First-principles data

With DFT (r2SCAN), we obtain for In3GaAs3Sb (Cm) a cell parameter a of 14.39 Å, a length of lattice vector b of 4.317 Å, a lattice constant c of 7.486 Å, a density of 5.514 g/cm³, a mean nearest-neighbor separation of 2.587 Å and a cell angle beta (conventional cell) of 99.95 degrees.

Calculations on BaCu2As2 (P4/nmm) (constrained to the BaCu2Sb2 lattice) with DFT (PBEsol) yield a mean nearest-neighbor separation of 2.768 Å and a d_avg (As site to first-shell neighbours) of 2.634 Å.

With DFT (r2SCAN), we obtain for ZrCoGa5 (P4/mmm) a mean atomic volume of 15.8 Å³/atom.

With r²SCANh+SOC, we obtain for Hg3Zn4Se7 (I-4m2) a calculated band gap Eg of 0.94 eV.

With PET-OMAD-S (machine-learned potential), we obtain for InGaPSb (Cm) a Γ-point frequency of the computational cell's topmost phonon branch of 332.9 cm-1.

Calculations on 1T-PdSe2 (P-3m1) (-2% uniaxial strain along [0001]) with hybrid DFT (HSE06) (remark: without LO-TO splitting) yield a top zone-centre optical mode of 246 cm-1. Experiment gives unstrained PdSe2 (orthorhombic puckered pentagonal layered, Pbca) a highest zone-centre phonon of 271.5 cm⁻¹ (300 K, Raman).

Calculations on Ba2SrO3 (Immm) with DSH yield a calculated min. direct gap of 4.811 eV.

Calculations on K2HgTe2 (I4/mmm) with rMGGAC yield an average electron effective mass of 0.41 m_e.

Calculations on SrRu2GeAs (I4mm) (under biaxial strain of +2% in the (001) plane) with hybrid DFT (HSE06) yield a calculated band gap Eg of 0.00 eV.

With DFT (PBEsol), we obtain for YScO2S (P4mm) an elastic-constant Debye temperature TD of 395.8 K.

With PET-OMat-S (machine-learned potential), we obtain for NbIrCuAl (F-43m) an arithmetic mean of the Voigt and Reuss shear moduli of 34.64 GPa, an aggregate Young's modulus Y (VRH) of 98.03 GPa, a second-order elastic constant C11 of 204.8 GPa, a second-order elastic constant C12 of 185.8 GPa, a second-order elastic constant C44 of 75.75 GPa and a ν (Hill average) of 0.415.

Calculations on Pd10ZnHg (C2/m) with MACE-MPA-0 (machine-learned potential) (remark: without LO-TO splitting) yield a top zone-centre optical mode of 198 cm-1.

With DFT (r2SCAN), we obtain for MgHgSn2As4 (I-4) a Γ-point frequency of the computational cell's topmost phonon branch of 287.3 cm-1 and a mixing enthalpy with respect to I-42d HgSnAs2 and I-42d MgSnAs2 of 2.591 meV per atom.

Calculations on Ir3Ge (I4/mcm) with hybrid DFT (HSE06) yield a mean atomic volume of 14.1 Å³/atom.

With DFT (r2SCAN), we obtain for BeMgCd2Te2Se2 (Cmm2) a density of 4.978 g/cm³, a mean nearest-neighbor separation of 2.480 Å, a cell parameter a of 8.549 Å, a length of lattice vector b of 8.686 Å, a lattice constant c of 6.032 Å and an average distance between Te and its 4 nearest neighbours of 2.709 Å.

Calculations on MgAl2O4 spinel (Fd-3m) (under uniaxial strain of -4.5% in the [111] direction, other dimensions fixed) with HSEsol yield a calculated min. direct gap of 7.290 eV.

Calculations on Cs5K3S2Se2 (Cm) (+2.4% uniaxial strain along [100]) with DFT (PBEsol) yield a frequency of the lowest Γ-point optical mode (negative values denote imaginary frequencies) of 35.17 cm-1, an ε∞ (isotropic average) of 3.543 and a directionally averaged long-wavelength refractive index of 1.882.

Calculations on SrSe (R3m) with DFT (PBEsol) yield a frequency of the lowest Γ-point optical mode (negative values denote imaginary frequencies) of 91.34 cm-1, an average κL at 300 K of 5.391 W/(m K), a κL perpendicular to c at 300 K of 5.276 W/(m K), a κph ∥ c at 300 K of 5.622 W/(m K) and an average κL at 300 K (isotopically pure) of 5.560 W/(m K).

With DFT (PBEsol), we obtain for Ca2SnGeSe4 (P2/m) a vt (polycrystal) of 2.593 km s⁻¹ and an elastic-constant Debye temperature TD of 292.9 K.

With hybrid DFT (HSE06), we obtain for NaPS2 (C2/c) a calculated band gap Eg of 2.11 eV.

With DFT (r2SCAN), we obtain for LiTiPdAl (F-43m) a density of 5.441 g/cm³, a mean nearest-neighbor separation of 2.652 Å, a cell parameter a of 6.125 Å and an avg. NN distance at the Ti site (8 neighbors) of 2.652 Å.

With RS-DDH+SOC, we obtain for CsTaOI3Br (P1) a calculated band gap Eg of 2.04 eV.

Calculations on InAl3PSb3 (R3m) (-3% uniaxial strain along [11-20]) with DFT (r2SCAN) yield a frequency of the lowest Γ-point optical mode (negative values denote imaginary frequencies) of 41.04 cm-1.

Calculations on InSiS3 (P-31m) with r²SCAN+D3(BJ) yield a frequency of the lowest Γ-point optical mode (negative values denote imaginary frequencies) of 58.48 cm-1.